Calculated properties

1. ZnMg3Si2O8 (space group P-3m1, no. 164): DFT-PBEsol formation energy -2.60 eV per atom
2. HfPt2Ag (space group I4/mmm): DFT-r2SCAN lowest optical phonon at the zone centre (negative if imaginary) 114.4 cm⁻¹, resistivity from phonons at 300 K (in the basal plane) 12.27 μΩ cm, resistivity from phonons at 300 K (along c) 5.119 μΩ cm, electron-phonon coupling constant λ 0.165, electrons' mean free path at 300 K 18.72 nm
3. ReHf (space group Pm-3m, no. 221): SevenNet-0 (machine-learned potential) bulk modulus 203 GPa
4. Zn2CuMgO4 (space group Pmm2, no. 25): B1WC largest spin moment on one atom 0.664 μB
5. ThCs2Br5I (space group I4mm, no. 107): PBE0 volume 44.0 Å³ per atom
6. Mn2FeNi (space group Pmm2): WC density of states within about 0.4 eV of the Fermi level 1.271 states/eV per atom
7. CoBaSiO6 (space group P312, no. 149), in the BaIrSiO6 lattice: HSE12s (remark: doubtful: the run may have ended in a false, metastable or unconverged electronic or spin state) theoretical band gap 0.00 eV
8. MgLiCsTe2 (space group C2/m, no. 12): MACE-MPA-0 (machine-learned potential) (remark: without LO-TO splitting) highest zone-center phonon 337 cm⁻¹
9. YVO4 (space group I41/amd), +1% uniaxial strain along [001]: PET-OMAD-S (machine-learned potential) mean lattice thermal conductivity at 300 K 6.735 W/(m K), lattice thermal conductivity across the c axis at 300 K 5.599 W/(m K), lattice thermal conductivity along the c axis at 300 K 9.006 W/(m K), mean lattice thermal conductivity at 300 K with a single isotope of each element 6.745 W/(m K); vs expt.: YVO4 (I41/amd): thermal conductivity = 9.5 W/(m K) (single crystal, along c, undoped, approximate literature average); unstrained YVO4 (I41/amd): thermal conductivity = 8.9 W/(m K) (in the basal plane, 295 K, quasi-one-dimensional flash method)
10. HgAg2SiSe4 (space group Pmn21, no. 31): DFT-PBEsol (remark: doubtful: the gap is so narrow that the bands may be crossed or inverted) theoretical band gap 0.02 eV
11. AuPd2RhMg4 (space group R-3m, no. 166), -2% strain applied along the [0001] axis: HISS+SOC theoretical band gap 0.00 eV
12. BiF3 (space group Cmcm, no. 63): HSE06+D3 theoretical smallest direct gap 6.393 eV
13. SbSeCl (space group C2/m, no. 12), (100) in-plane biaxial strain of +2%: rVV10 volume 28.6 Å³ per atom
14. Zn3Cd4Te7 (space group R3m, no. 160): Stillinger-Weber (force field) shear modulus (Hill average) 20.35 GPa, Young's modulus (Hill average) 53.45 GPa, elastic constant C11 82.22 GPa, elastic constant C12 35.79 GPa, elastic constant C13 30.30 GPa, elastic constant C33 73.98 GPa
15. HgMgS2 (space group P-4m2, no. 115), -2% strain applied along the [100] axis: DFT-PBEsol (remark: without LO-TO splitting) highest zone-center phonon 347 cm⁻¹
16. Co2SrGeP (space group I4mm, no. 107): DFT-r2SCAN volume 17.1 Å³ per atom
17. Ga3BP4 (space group R3m, no. 160): PET-MAD-S 1.6 (machine-learned potential) elastic constant C44 57.63 GPa, Poisson's ratio (Hill average) 0.229, Vickers hardness (empirical estimate) 9.388 GPa, longitudinal speed of sound in a polycrystal 6.679 km/s, transverse speed of sound in a polycrystal 3.958 km/s, elastic Debye temperature 498.1 K
18. AlPtY (space group P-62m, no. 189): HSEsol shear modulus (Hill average) 41.96 GPa, Young's modulus (Hill average) 113.0 GPa, elastic constant C11 160.8 GPa, elastic constant C12 95.53 GPa, elastic constant C13 102.2 GPa, elastic constant C33 187.4 GPa
19. Al6Pt4RhCo (space group I4/mmm, no. 139): DFT-r2SCAN density of states within about 0.4 eV of the Fermi level 0.351 states/eV per atom
20. GaNb6Ti (space group Amm2, no. 38): PET-OMat-S (machine-learned potential) shear modulus (Hill average) 27.62 GPa, Young's modulus (Hill average) 78.06 GPa, Poisson's ratio (Hill average) 0.413, longitudinal speed of sound in a polycrystal 4.867 km/s, transverse speed of sound in a polycrystal 1.874 km/s, elastic Debye temperature 242.3 K
21. Mo3Al5 (space group Fmm2), on the lattice of Ti3Al5: DFT-HSE06 density of states within about 0.2 eV of the Fermi level 0.307 states/eV per atom
22. Zn2AgAu2Ca (space group P-3m1, no. 164), -3% equibiaxial strain in (0001), other strain components zero: BEEF-vdW density of states within about 0.2 eV of the Fermi level 0.385 states/eV per atom, energy relative to the unstrained cell 21.76 meV/atom, mean in-plane stress, positive in tension -6.159 GPa
23. RuWMo4 (space group P4/mmm, no. 123): DFT-HSE06 theoretical band gap 0.00 eV
24. AgHfSc4 (space group P4/mmm, no. 123): PET-OMat-S (machine-learned potential) lowest optical phonon at the zone centre (negative if imaginary) 55.24 cm⁻¹
25. W3Ti (space group Immm, no. 71): EAM (force field) volume 16.3 Å³ per atom
26. Al2CuPt3 (space group P3m1, no. 156), (0001) in-plane biaxial strain of +3.6%: r2SCAN+D3(BJ)-ATM theoretical band gap 0.00 eV
27. InGaO3 (space group Cmc21): DFT (LDA) volume 11.9 Å³ per atom; vs expt.: InGaO3 (P63/mmc): volume = 11.42 Å³/atom (diffraction)
28. Na3LiSn2O6 (space group P1): DFT-PBEsol bulk modulus 61 GPa
29. Hf2LaBaO5 (space group P4/mmm, no. 123): DFT-HSE06 theoretical band gap 0.00 eV
30. W4Zn3MgO16 (space group P2, no. 3): DFT (LDA) (remark: doubtful) hole mass (harmonic mean over directions) 2.641 m_e
31. Al2Zn2Sr (space group P4/mmm, no. 123): DFT-r2SCAN formation energy -0.30 eV per atom
32. Zn4CdO5 (space group I-4m2, no. 119): DFT-PBEsol theoretical smallest direct gap 0.252 eV